PET-OMAD-S (machine-learned potential) gives Lu2SSe2 [Immm, orthorhombic] (remark: without LO-TO splitting) a maximum zone-center phonon frequency (no LO-TO splitting) of 263 cm^-1. DD-RSH-CAM predicts that CaSr2BaSe4 [P2/m, monoclinic] (-3% [100] uniaxial strain, lateral dimensions fixed) has a calculated smallest direct gap of 3.454 eV. LDA gives La2PSb [P4/mmm] a cell volume per atom of 29.8 Å3/atom. TASK gives Ga2AlBP4 [P-42m] a calculated band gap of 1.72 eV. PET-MAD-S 1.6+D3(BJ) (machine-learned potential) gives ThZnBr6 [C2/m, monoclinic] a shear modulus (VRH average) of 10.82 GPa, an aggregate Young's modulus Y (VRH) of 26.62 GPa and a Poisson's ratio (Hill) of 0.230. LDA gives RuTa5 [Cmmm, orthorhombic] (under uniaxial strain of +4.5% in the [100] direction) an average DOS within approximately ±0.2 eV of the Fermi level of 0.760 states/eV per atom. PET-OMat-S (machine-learned potential) predicts that Li2BaSbP [I4mm] (remark: doubtful: the cell is unstable against strain in DFT) has an incompressibility of 35 GPa. PBEsol predicts that Zr3Co [Cmcm] (+0.75% shear strain between [010] and [001]) has a lowest zone-center optical phonon frequency (negative if imaginary) of 82.48 cm^-1. PET-MAD-S 1.6 (machine-learned potential) gives LiPbSeI [R3m] an E_form of -1.06 eV atom⁻¹. HSE06 predicts that PtNiCuAl3 [P3m1] has an incompressibility of 164 GPa. GW (G0W0@HSE06) gives boron monophosphide [P-6m2, hexagonal] (under uniaxial strain of -1% in the [1-100] direction) a calculated band gap of 1.25 eV. In experiments on unstrained BP (F-43m), the band gap is 2.0 eV (298 K). HSE06 gives AgPd2B [R3m, rhombohedral] (remark: doubtful: it includes the strain energy of another functional's geometry) an E_form of -0.24 eV atom⁻¹. PBEsol predicts that ZnCdMg6 [I4/mmm, tetragonal] has an incompressibility of 43 GPa. HSE06 gives LaAs2O4Br [P4/mmm, tetragonal] a density of 5.801 g/cc, a mean NN distance of 2.256 Å, a length of lattice vector a of 3.707 Å, a length of lattice vector c of 9.013 Å and a mean As-site bond distance (CN = 4) of 2.047 Å. HSE06+D3(BJ) predicts that copper(II) metasilicate [Pmma, orthorhombic] ((001) biaxial strain, ε∥ = +1%, ε⊥ = 0) (remark: not the ground state) has a calculated band gap of 3.85 eV. Experiment gives unstrained CuSiO3 (dehydrated dioptase, R-3) a band gap of 3.52 eV (powder, 300 K, UV-VIS reflectance). HSE06 gives CaB2HfO6 [R-3c] a calculated band gap of 6.96 eV. r2SCAN predicts that CaGeP2 [I-42d, tetragonal] has a cell volume per atom of 23.0 Å3/atom. PBEsol predicts that LaWN3 [P21/m] (on the lattice of YWN3) has a mean NN distance of 1.948 Å and a mean La-site bond distance (CN = 6) of 2.418 Å. r2SCAN+D3(BJ) gives H5NBr2 [Imm2, orthorhombic] an E_form of -0.58 eV atom⁻¹. HSE06 predicts that Fr2NbSeCl5 [I4mm] (-1.5% uniaxial strain along [001]) has a calculated band gap of 2.65 eV. HSE06 gives TlRb2CO3F [P21/m, monoclinic] an E_form of -1.78 eV atom⁻¹. MACE-MPA-0 (machine-learned potential) gives IrLaCa [I4mm, tetragonal] a shear modulus (VRH average) of 15.46 GPa, an aggregate Young's modulus Y (VRH) of 40.64 GPa, a c11 of 76.72 GPa, a c12 of 34.11 GPa, a c13 of 16.10 GPa and a c33 of 53.42 GPa. r2SCAN gives NbFr2SeI4Cl [I4mm, tetragonal] a calculated band gap of 1.11 eV. PBEsol predicts that Sr3BaH4N4 [Imm2, orthorhombic] has an E_form of -0.74 eV atom⁻¹.